DFT-PBE gives NbNO [I41md] (at 4 GPa) a calculated smallest direct gap of 1.486 eV. In the lab, NbNO (P21/c) shows a band gap of 2.1 eV (film).
HSE06@PBE predicts that trigonal Cs2PdC2 [No. 164] (at a pressure of 2 GPa) has a calculated smallest direct gap of 2.882 eV.
MS2 predicts that zinc-blende aluminium nitride has a calculated smallest direct gap of 4.362 eV. In the lab, AlN (F-43m) shows a smallest direct gap of 5.93 eV (film, spectroscopic ellipsometry).
PBE0@PBE predicts that CsCdAs3O6 [R3] has a calculated smallest direct gap of 4.723 eV.